Calculations on Cd3HgZn2Te6 [P3m1] with Stillinger-Weber (force field) (remark: without LO-TO splitting) yield an ω_max(Γ) of 263 cm⁻¹.

With GGA-PBEsol, we obtain for rocksalt LaO (remark: without LO-TO splitting) an ω_max(Γ) of 346 cm⁻¹.

Calculations on CuZnO2 [P3m1] with r²SCAN (remark: without LO-TO splitting) yield an ω_max(Γ) of 489 cm⁻¹.

With MACE-MPA-0+D3(BJ) (machine-learned potential), we obtain for InAlO3 [R32] (remark: without LO-TO splitting) an ω_max(Γ) of 672 cm⁻¹.

In the lab, AlN (F-43m) shows a highest zone-centre phonon of 646 cm⁻¹ (film, infrared spectroscopic ellipsometry). Calculations on rocksalt AlN (-1% uniaxial strain along [111]) with PBEsol+D3 (remark: without LO-TO splitting) yield an ω_max(Γ) of 499 cm⁻¹.

Calculations on trigonal ordered Cd0.5Hg0.5Se0.5Te0.5 [P3m1, no. 156] (-1% uniaxial strain along [0001]) with PET-OMAD-S (machine-learned potential) (remark: without LO-TO splitting) yield an ω_max(Γ) of 161 cm⁻¹.

Calculations on hcp Os (+1% biaxial strain in the (11-20) plane) with SevenNet-l3i5 (machine-learned potential) (remark: without LO-TO splitting) yield an ω_max(Γ) of 185 cm⁻¹.

With PET-OMat-S (machine-learned potential), we obtain for tetragonal ordered Ta0.5Nb0.5Ga3 [P4/mmm, no. 123] (remark: without LO-TO splitting) an ω_max(Γ) of 239 cm⁻¹.

Calculations on orthorhombic MoAg [Cmmm, no. 65] (-2% biaxial strain in the (100) plane) with MACE-MPA-0 (machine-learned potential) (remark: without LO-TO splitting) yield an ω_max(Γ) of 182 cm⁻¹.

Experiment gives unstrained TaAs (non-centrosymmetric body-centred tetragonal, I41md) a highest zone-centre phonon of 260.9 cm⁻¹ (single crystal, 300 K, polarized Raman scattering). Calculations on WC-type TaAs (-1.5% biaxial strain in the (0001) plane) with GGA-PBE (remark: without LO-TO splitting) yield an ω_max(Γ) of 241 cm⁻¹.

Calculations on B2 PdAl [Pm-3m] (+0.5% biaxial strain in the (110) plane) with MACE-MPA-0 (machine-learned potential) (remark: without LO-TO splitting) yield an ω_max(Γ) of 212 cm⁻¹.

With r²SCAN, we obtain for a two-dimensional structure of HgBr2 (remark: without LO-TO splitting) an ω_max(Γ) of 165 cm⁻¹.

With SevenNet-l3i5 (machine-learned potential), we obtain for tetragonal Ba2SnPbO6 [P4/mmm, no. 123] (remark: without LO-TO splitting) an ω_max(Γ) of 593 cm⁻¹.

Experimentally, ZrS2 (P-3m1) has a highest zone-centre phonon of 335 cm⁻¹ (Raman at room temperature). Calculations on ZrS2 [P21/c] with GGA-PBEsol (remark: without LO-TO splitting) yield an ω_max(Γ) of 395 cm⁻¹.

Calculations on trigonal InBP2 [P3m1, no. 156] with r²SCAN (remark: without LO-TO splitting) yield an ω_max(Γ) of 711 cm⁻¹.

With PET-MAD-S 1.6 (machine-learned potential), we obtain for hexagonal TiSiC2 [P6_3mc, no. 186] (+1.5% biaxial strain in the (0001) plane) (remark: without LO-TO splitting) an ω_max(Γ) of 814 cm⁻¹.

With PET-OMat-S (machine-learned potential), we obtain for monoclinic AlAgCu2 [P2/m, no. 10] (remark: without LO-TO splitting) an ω_max(Γ) of 289 cm⁻¹.

With GGA-PBEsol, we obtain for tetragonal NiAl7 [I4/mmm, no. 139] (remark: without LO-TO splitting) an ω_max(Γ) of 365 cm⁻¹.

With PET-MAD-S 1.6 (machine-learned potential), we obtain for LiAg2Ge [Fm-3m] (remark: without LO-TO splitting) an ω_max(Γ) of 308 cm⁻¹.

Experiment gives GeTe (R3m) a highest zone-centre phonon of 140 cm⁻¹ (rhombohedral, A1 mode, Raman). Calculations on rhombohedral GeTe with GGA-PBEsol (remark: without LO-TO splitting) yield an ω_max(Γ) of 124 cm⁻¹.

With GGA-PBE, we obtain for cubic Y4Bi3Sb [Pm-3m, no. 221] (+1.5% shear strain between [110] and [001]) (remark: without LO-TO splitting) an ω_max(Γ) of 150 cm⁻¹.

Calculations on rhombohedral ordered Ge0.2Si0.8C [R3m, no. 160] with GFN1-xTB (tight binding) (remark: without LO-TO splitting) yield an ω_max(Γ) of 770 cm⁻¹.

Calculations on tetragonal AgInS2 (-1% biaxial strain in the (110) plane) with SevenNet-l3i5 (machine-learned potential) (remark: without LO-TO splitting) yield an ω_max(Γ) of 300 cm⁻¹.

With r²SCAN, we obtain for orthorhombic Nb2CuAl [Pmmm, no. 47] (+2% biaxial strain in the (001) plane) (remark: without LO-TO splitting) an ω_max(Γ) of 340 cm⁻¹.

With PET-MAD-S 1.6 (machine-learned potential), we obtain for Cs2ZrF4Cl2 [P4/mmm] (remark: doubtful: it relaxed to a cell whose proportions differ from the given one's by over 8%; without LO-TO splitting) an ω_max(Γ) of 568 cm⁻¹.

When AgF (Fm-3m) is measured, the zone-centre TO phonon is 5.1 THz (NaCl structure). With optB88-vdW, we obtain for NaCl-type AgF (remark: doubtful; without LO-TO splitting) an ω_max(Γ) of 180 cm⁻¹.

Calculations on ZnScGaC2 [P-4m2] with GGA-PBEsol (remark: without LO-TO splitting) yield an ω_max(Γ) of 525 cm⁻¹.

Calculations on tetragonal ordered InP0.5As0.25Sb0.25 [P-4m2, no. 115] (at 6 GPa) with GGA-PBEsol (remark: without LO-TO splitting) yield an ω_max(Γ) of 333 cm⁻¹.

With PET-MAD-S 1.6 (machine-learned potential), we obtain for tetragonal K2CaZnF6 [P4/mmm, no. 123] (remark: without LO-TO splitting) an ω_max(Γ) of 526 cm⁻¹.

With r²SCAN, we obtain for CsCl-type RuSi [Pm-3m, no. 221] (at 6 GPa) (remark: without LO-TO splitting) an ω_max(Γ) of 255 cm⁻¹.

With DFT-LDA, we obtain for tetragonal MgScSe2I [I-4m2, no. 119] (at 6 GPa) (remark: without LO-TO splitting) an ω_max(Γ) of 358 cm⁻¹.

With PET-OMAD-S (machine-learned potential), we obtain for HfMoCO [P3m1] (remark: without LO-TO splitting) an ω_max(Γ) of 708 cm⁻¹.